First-principles data

S4 W1 Zr1 (P-6m2) | PBE+D3(BJ) (remark: doubtful: the k-mesh, or the interpolation on it, may be too coarse) | electronic density of states near the Fermi level (within about 0.2 eV): 0.179 states/eV per atom
Br2 Ca1 H12 O6 (P321), +1% uniaxial deformation along [0001], cell otherwise fixed | DFT-PBEsol (remark: without LO-TO splitting) | highest-frequency Γ mode without LO–TO splitting: 3514 cm-1
As4 Hf1 Mo1 (Cm) | DFT-PBEsol | mean atomic volume: 18 Å³ per atom
Re1 Se4 W1, sheet | DFT (r2SCAN) | electronic density of states near the Fermi level (within about 0.2 eV): 0.318 states/eV per atom
In1 Sb1 Se2 Te1, sheet, isotropic in-plane strain of +2% | DFT-PBEsol | lowest optical-branch frequency at the BZ center (negative for an imaginary mode): 25.47 cm-1
Al1 In1 O5 Zn2 (P63/mmc) | DFT-PBEsol | E_f: -2.0 eV/atom
ordered CuTa0.5Nb0.5S3 (Pmc21), +0.8% strain applied along the [010] axis | DFT-PBE (remark: doubtful) | electron effective mass: 1.06 m_0
Sn3GeSe8 (P2/m) | DFT (LDA) | E_f: -0.3 eV/atom
K1 O2 S1 Ta1 (P4/mmm), under 20 GPa pressure | DFT-PBE | mean atomic volume: 14 Å³ per atom
CdZn4S5 (R3m) | DFT-PBEsol | unit-cell edge length a: 3.842 Å | lattice parameter c: 47.58 Å | density: 4.377 g cm⁻³ | mean nearest-neighbor separation: 2.336 Å | shortest Cd–neighbor distance in the first coordination shell: 2.467 Å | longest Cd–X distance (X = first-shell neighbor): 2.506 Å
LiHNb2O6 (R3) | HSE06@PBE | calculated E_gap: 4.9 eV
Ga1 N1 | mBJ+SOC | calculated E_gap: 2.9 eV; vs observed: band gap 3.4 eV (bulk)
Si2GeSn (P3m1) | GFN1-xTB (tight binding) (remark: without LO-TO splitting) | highest-frequency Γ mode without LO–TO splitting: 438 cm-1
Mo1 O4 Rb2 (Fd-3m) | PET-OMAD-S (machine-learned potential) (remark: without LO-TO splitting) | highest-frequency Γ mode without LO–TO splitting: 875 cm-1
ordered Sn0.125Ge0.75Si0.125 (P3m1) | PET-MAD-S 1.6 (machine-learned potential) | mean atomic volume: 24 Å³ per atom
Ga1 Sb1 Se2 Te1 (R3m) | PBE+D3(BJ) | density: 6.243 g cm⁻³ | mean nearest-neighbor separation: 2.736 Å | unit-cell edge length a: 3.971 Å | lattice parameter c: 27.87 Å | average distance from the Ga site to its 6 nearest neighbors: 2.768 Å
Cu3 P1 Te4 (I-42m) | DFT-PBEsol | calculated E_gap: 0.0 eV
ordered Cd0.25Zn0.75O (Cm) | DFT-PBEsol (remark: doubtful: the gap is so narrow that the bands may be inverted) | electron effective mass: 0.07 m_0
Mg2HfPbO6 (Amm2) | DFT-PBEsol (remark: doubtful) | hole effective mass (harmonic mean over directions): 0.992 m_0
ordered Cd0.75Hg0.25Te (P3m1), (0001) biaxial strain, ε = +1% | HSE06@PBE | calculated minimum direct band gap: 0.848 eV; vs observed: Cd0.75Hg0.25Te (alloy, F-43m): optical gap 1.15 eV (film, electrodeposited as x = 0.72, annealed at 300 C with Hg loss, optical absorption)
ordered Hf0.25Zr0.75N (P4/mmm), (001) biaxial strain, ε = -2.4% | DFT-PBE (remark: doubtful) | total energy per atom referenced to zero strain: 28.21 meV atom⁻¹
nitratine (NaNO3) (R-3c), -0.5% uniaxial strain along [11-20] | DFT-PBE | electron effective mass: 2.40 m_0
Co4GeSi3 (R3), +1% uniaxial strain along [0001] | GFN1-xTB (tight binding) (remark: without LO-TO splitting) | highest-frequency Γ mode without LO–TO splitting: 411 cm-1
HfZrO4 (Pc), at 2.5 GPa | DFT-PBEsol | unit-cell edge length a: 5.076 Å | unit cell dimension b: 5.194 Å | lattice parameter c: 5.226 Å | density: 8.152 g cm⁻³ | mean nearest-neighbor separation: 2.071 Å | ΔV/V_0: -1.489 %
Pt1 Ru5 (P-6m2), (0001) biaxial strain, ε = +1.5% | DFT-PBE | mean atomic volume: 14 Å³ per atom
CsRbZrCl6 (F-43m), +1.6% uniaxial strain along [110], other dimensions held | DFT-PBE | mean nearest-neighbor separation: 2.767 Å | shortest Cs–neighbor distance in the first coordination shell: 3.753 Å | longest Cs–X distance (X = first-shell neighbor): 3.811 Å
Hf9 S1 W4 (P63/mmc), (0001) biaxial strain, ε = -2% | DFT-PBEsol | calculated E_gap: 0.0 eV
CuAlCl4 (P-42c) | DFT-PBEsol | mean atomic volume: 24 Å³ per atom; vs observed: CuAlCl4 (Pna21): volume 25.06 Å³/atom (293 K, diffraction)
ordered Sn0.5Ge0.5Te (Pm) | DFT-PBE | calculated E_gap: 0.2 eV
ordered In0.5Ga0.5P (Cm) | DFT (r2SCAN) (remark: doubtful: it includes the strain energy of another functional's geometry) | E_f: -0.4 eV/atom
ordered Ta0.75Nb0.25C (I4/mmm) | BLYP (remark: doubtful: it includes the strain energy of another functional's geometry) | E_f: -0.6 eV/atom
Br1 Cl2 Cs3 (Immm), -1.2% strain applied along the [100] axis | DFT-PBE (remark: doubtful) | hole effective mass (harmonic mean over directions): 1.958 m_0